{"compound": "TiSi2O6", "space_group": "C2/c", "method": "DFT-r2SCAN", "ΔEf [eV atom⁻¹]": -3.07}
{"compound": "Co2FeMnS4", "space_group": "I-4", "method": "DFT-r2SCAN", "computed band-gap energy [eV]": 0.42}
{"compound": "BePo", "space_group": "P63mc", "system": "(10-10) surface", "method": "HSE06, as a correction to r²SCAN+rVV10", "IP (HSE06) [eV]": 4.96, "hybrid-functional (HSE06) electron affinity at the most stable facet [eV]": 2.58}
{"compound": "VO2", "space_group": "C2/c", "method": "r²SCAN+U", "ΔEf [eV atom⁻¹]": -2.44, "measured": "VO2 (P21/c): formation enthalpy = -172 kcal/mol (298 K)"}
{"compound": "Al35P35Si2", "space_group": "P3m1", "method": "DFT-r2SCAN", "D_calc [g/cm³]": 2.34, "E_hull (compound itself excluded from the hull) [meV/atom]": 24, "cohesive energy Ec [eV atom⁻¹]": 4.22}
{"compound": "Ga18Mg11S36", "space_group": "P1", "method": "DFT-r2SCAN", "self-trapped hole (STH) binding energy [eV]": 1.02, "energy of the self-trapped hole level above the valence band maximum [eV]": 2.12}
{"compound": "NbSi4Ta", "space_group": "F222", "method": "r²SCAN+rVV10", "ΔEf [eV atom⁻¹]": -0.49}
{"compound": "LiReN2", "space_group": "P63/mmc", "method": "DFT-HSE06", "computed band-gap energy [eV]": 0.82}
{"compound": "B5I49Nd6Y6", "space_group": "C2", "system": "V_B[0]", "method": "DFT-r2SCAN", "remark": "4f moments left out", "change in total cell magnetization due to one vacancy [Bohr magnetons]": 1}
{"compound": "Be2CdTe4Zn", "space_group": "Pc", "system": "carriers: holes", "method": "DFT-HSE06", "HSE06 hole effective mass along the lightest direction [m_0]": 0.35, "maximum effective mass of holes over all directions with the HSE06 hybrid functional [m_0]": 0.96, "assured m*_DOS,h (HSE06) [m_0]": 0.43, "Nv*K* for holes (HSE06)": 0.9, "assured p-type complexity factor at the HSE06 level": 0.9, "minimum vertical separation between the two highest valence bands near the VBM (HSE06) [eV]": 0.07}
{"compound": "Li2N4Zr3", "space_group": "R3m", "method": "DFT-r2SCAN", "elastic shear modulus [GPa]": 120, "E [GPa]": 281}
{"compound": "Mg7NiMo16O32", "space_group": "Cmm2", "method": "r²SCAN+U", "D_calc [g/cm³]": 5.58, "E_hull (compound itself excluded from the hull) [meV/atom]": 14}
{"compound": "Ba3Te2O7", "space_group": "C2/c", "method": "DFT-r2SCAN", "average volume per atom [Å3/atom]": 18.0}
{"compound": "Al2Fe3Si3", "space_group": "P-1", "method": "DFT-r2SCAN", "average volume per atom [Å3/atom]": 12.0, "measured": "volume = 12.54 Å³/atom (293 K, diffraction)"}
{"compound": "GeNb2Se2Te2", "space_group": "P21/c", "method": "r²SCAN+rVV10", "D_calc [g/cm³]": 6.33, "E_hull (compound itself excluded from the hull) [meV/atom]": 23, "cohesive energy Ec [eV atom⁻¹]": 4.66}
{"compound": "Al2CuHO4", "space_group": "Pmn21", "method": "r²SCAN+D4", "net magnetic moment μ [μ_B/atom]": 0.00}
{"compound": "HfP2S7", "space_group": "P6222", "method": "DFT-HSE06", "average volume per atom [Å3/atom]": 70.1}
{"compound": "tau-AlMn", "space_group": "P4/mmm", "method": "DFT-r2SCAN", "maximum local magnetic moment [Bohr magnetons]": 3.17, "net magnetization [T]": 0.00, "magnitude of the spin polarization at the Fermi level [%]": 0.00, "lowest energy among non-FM spin configurations, referenced to FM [meV per magnetic atom]": -47, "measured": "AlMn (phase not stated): saturation magnetisation = 0.704 T; AlMn (τ, P4/mmm): ordered moment = 1.94 μB (for Mn)"}
{"compound": "NbS2Sb", "space_group": "R-3m", "method": "r²SCAN+rVV10", "average volume per atom [Å3/atom]": 22.4}
{"compound": "CrO4P", "space_group": "C2/m", "method": "DFT-r2SCAN", "maximum local magnetic moment [Bohr magnetons]": 2.34, "net magnetization [T]": 0.00, "lowest energy among non-FM spin configurations, referenced to FM [meV per magnetic atom]": -9, "measured": "CrO4P (β, CrVO4 type, Cmcm): ordered moment = 2.5 μB (for Cr, neutron diffraction)"}
{"compound": "InAlO2", "space_group": "R-3m", "method": "DFT-r2SCAN", "elastic shear modulus [GPa]": 102, "E [GPa]": 254}
{"compound": "Fe3Pd", "space_group": "Pm-3n", "method": "DFT-r2SCAN", "average volume per atom [Å3/atom]": 13.1, "measured": "Fe3Pd (Pm-3m): volume = 13.91 Å³/atom (diffraction)"}
{"compound": "CHf2", "space_group": "R-3m", "method": "RPA on RPBE's orbitals, for r²SCAN's lowest face", "surface energy γ (RPA) [J/m²]": 1.96}
{"compound": "Na2CaCu2GeSiSe6", "space_group": "P1", "method": "r²SCAN+rVV10", "computed direct band gap [eV]": 1.95}